Simulation summary

According to MACE-MPA-0 (machine-learned potential), ordered Sn0.125Si0.875 [P-43m] (+0.5% biaxial strain in the (001) plane) (remark: without LO-TO splitting) has a top zone-centre optical mode of 417 cm^-1. At the PET-OMat-S (machine-learned potential) level, Cu1 Fe6 Pt1 [P4/mmm] shows a bulk modulus K of 137 GPa. At the rev-vdW-DF2 level, O5 Sn1 W1 [Pmma] shows a volume per atom of 14.8 A^3/atom. At the PBE+D3(BJ) level, Au3 Bi2 K3 [P-6m2] shows a density of states within about 0.2 eV of the Fermi energy of 0.320 states/eV per atom. According to PET-MAD-S 1.6 (machine-learned potential), Ge1 Si1 Ta1 Zr1 [Pmmm] (at 4 GPa) has a volume per atom of 16.9 A^3/atom. According to PBE0@PBE, a nanosheet of Au1 H1 O2 (-1.5% uniaxial strain along a shortest lattice vector) (remark: doubtful) has an IP of 8.03 eV. According to r²SCAN, TiW3CN3 [P3m1] (remark: doubtful: it includes the strain energy of another functional's geometry) has an enthalpy of formation of -0.54 eV per atom. At the GGA-PBEsol level, Hf2 O6 Ti1 [C222] shows an electron band mass of 1.35 mₑ. According to SevenNet-0+D3(BJ) (machine-learned potential), Mg2SiO4 [Fd-3m] has a structural energy difference relative to the Pnma form of 43.57 meV per atom. According to MACE-MPA-0 (machine-learned potential), Ge1 S8 Si1 Sn2 [Pmmm] has an enthalpy of formation of -0.12 eV per atom. According to GGA-PBEsol, Al1 Ga1 In2 O6 [Cm] (-1% biaxial strain in the (001) plane) has a directional harmonic mean hole mass ⟨1/mh*⟩⁻¹ of 2.485 mₑ, a total energy per atom referenced to zero strain of 1.848 meV per atom and an average in-plane normal stress (+ tensile, − compressive) of -2.285 GPa. At the GGA-PBEsol level, C1 N1 Zr3 [R3c] (+2.4% biaxial strain in the (0001) plane) shows a calculated VBM–CBM gap of 0.00 eV. At the PBE0@PBE level, MgZnSe2 [R3m] shows a calculated direct band gap of 3.374 eV. Experimentally, ThPtSn (F-43m) has a = 6.736 Å. At the r²SCAN level, half-Heusler ThPtSn shows a unit-cell parameter a of 6.797 angstrom, a calculated density of 11.54 g cm⁻³ and a nearest-neighbor distance averaged over all atoms of 2.943 angstrom. According to MACE-MPA-0 (machine-learned potential), ordered InP0.5Sb0.5 [R3m] has a volume per atom of 31.2 A^3/atom. At the optB88-vdW level, B1 P1 [Fmm2] shows a minimum optical phonon frequency ω_min at the Γ point (imaginary modes negative) of 188.8 cm^-1. According to WC, ordered Zr0.5Ti0.5N [P4/mmm] has a density of states within about 0.2 eV of the Fermi energy of 0.416 states/eV per atom and an average Fermi velocity of 7.338 10⁵ m/s. At the r²SCAN0 level, Rb2Ag2Ti2PN3 [Fmm2] shows a calculated direct band gap of 1.941 eV. Measurements on BN (P63/mmc) find a band gap of 6.4 eV (hexagonal, approximate). According to GW (G₀W₀@PBE), h-BN [P6_3/mmc] has a calculated VBM–CBM gap of 5.08 eV. At the PET-OMat-S (machine-learned potential) level, NiGe [Pm-3m] (remark: without LO-TO splitting) shows a top zone-centre optical mode of 135 cm^-1. At the GGA-PBE level, WMoN2 [P3m1] (+1% biaxial strain in the (0001) plane) shows a volume per atom of 10.3 A^3/atom. According to DFT-LDA, S4 Se4 V3 W1 [P-6m2] has a magnetic moment per atom of 0.14 μB/atom. According to HSE, Al1 P2 Sb1 [P-4m2] has a calculated VBM–CBM gap of 0.00 eV. Experiment gives S2 W1 (P63/mmc) a highest zone-centre phonon of 438.3 cm⁻¹ (powder, 300 K, infrared reflectance). At the DFT-LDA level, S2 W1 [P4_2/mnm] (remark: without LO-TO splitting) shows a top zone-centre optical mode of 507 cm^-1. At the DFT-LDA level, S1 Se1 Sn1 Zn1 [P3m1] shows a directional harmonic mean hole mass ⟨1/mh*⟩⁻¹ of 0.179 mₑ, a Voigt–Reuss–Hill shear modulus of 20.52 GPa, a Young's modulus (Voigt–Reuss–Hill average) of 51.42 GPa, a single-crystal elastic constant C11 of 99.07 GPa and a single-crystal elastic constant C12 of 30.80 GPa. Experiment gives WO3 (P21/c) a smallest direct gap of 3.5 eV (direct optical gap, photoelectrochemical). At the GGA-PBEsol level, hexagonal WO3 [P6/mmm] shows a calculated direct band gap of 1.341 eV. According to HSE, WSnS4 [P-6m2] (-2.4% biaxial strain in the (0001) plane) has a calculated VBM–CBM gap of 0.79 eV. At the GGA-PBE level, ordered HgSe0.5S0.5 [P-4m2] (-3.6% biaxial strain in the (100) plane, other dimensions held) (remark: without LO-TO splitting) shows a top zone-centre optical mode of 241 cm^-1. At the SevenNet-0+D3(BJ) (machine-learned potential) level, S1 Se1 W1 [P-6m2] (-3% biaxial strain in the (0001) plane) shows a total energy per atom referenced to zero strain of 26.75 meV per atom and an average in-plane normal stress (+ tensile, − compressive) of -7.713 GPa. At the vdW-DF2 level, Au4C2N3F3 [P-62m] shows a volume per atom of 16.9 A^3/atom. At the GGA-PBEsol level, W2MoSi6 [C222] shows a unit-cell parameter a of 4.576 angstrom, a b-axis length of 7.934 angstrom, a lattice parameter c of 6.593 angstrom, a calculated density of 8.771 g cm⁻³, a nearest-neighbor distance averaged over all atoms of 2.556 angstrom and a minimum first-shell distance around Si of 2.550 angstrom. At the GGA-PBE level, As1 In3 N1 P1 [P3m1] (+1.5% biaxial strain in the (0001) plane) shows a unit-cell parameter a of 4.105 angstrom, a lattice parameter c of 9.976 angstrom, a calculated density of 5.297 g cm⁻³, a nearest-neighbor distance averaged over all atoms of 2.419 angstrom, a minimum first-shell distance around In of 2.190 angstrom and a longest In–neighbour distance in the first coordination sphere of 2.680 angstrom.